Computed values

| formula | symmetry | case | experimental value | method | remark | result |
|---|---|---|---|---|---|---|
| TaCr4Al3 | P4/mmm, #123 | - | - | HSE06 | - | formation energy -0.01 eV per atom |
| GdH3 | P6_3/mmc, #194 | - | GdH3 (P-3c1): volume = 10.13 Å³/atom (diffraction) | PET-OMat-S (machine-learned potential) | - | volume 10.1 Å³ per atom |
| Au4In3Sn3Sb2 | R3m, #160 | - | - | r2SCAN+SOC | doubtful: it includes the strain energy of another functional's geometry | formation energy -0.10 eV per atom |
| ScBi3Fe2O9 | C2/m | - | - | HSE06 | - | largest spin moment on one atom 4.098 μB |
| SnPt2SSe5 | P3m1, #156 | +1% biaxial strain in the (0001) plane | - | r2SCAN+D3(BJ) | - | density of states within about 0.2 eV of the Fermi level 0.100 states/eV per atom; energy relative to the unstrained cell 2.214 meV/atom; mean in-plane stress, positive in tension 1.574 GPa |
| Sr4CaSnS6 | C2/m | - | - | LDA | - | volume 24.8 Å³ per atom |
| Sc2Si4O11 | P-1, #2 | - | - | r2SCAN+rVV10 | doubtful | hole mass (harmonic mean over directions) 5.608 m_e |
| Nb3Si2 | P4/mbm, #127 | - | - | SG4 | - | volume 15.6 Å³ per atom |
| Sc3SbIn2F14 | Imm2, #44 | at 5 GPa | - | LDA | - | calculated band gap 3.61 eV |
| MnCo2Ni | I-4m2 | - | - | r2SCAN | - | magnetic moment 1.96 μB per atom |
| Na2TlPO4 | I-42m, #121 | - | - | PBEsol | - | formation energy -2.00 eV per atom |
| LiNbRhGa | F-43m, #216 | - | - | PBEsol | - | lowest optical phonon at the zone centre (negative if imaginary) 191.7 cm⁻¹; birefringence (extraordinary less ordinary index) 0.000 |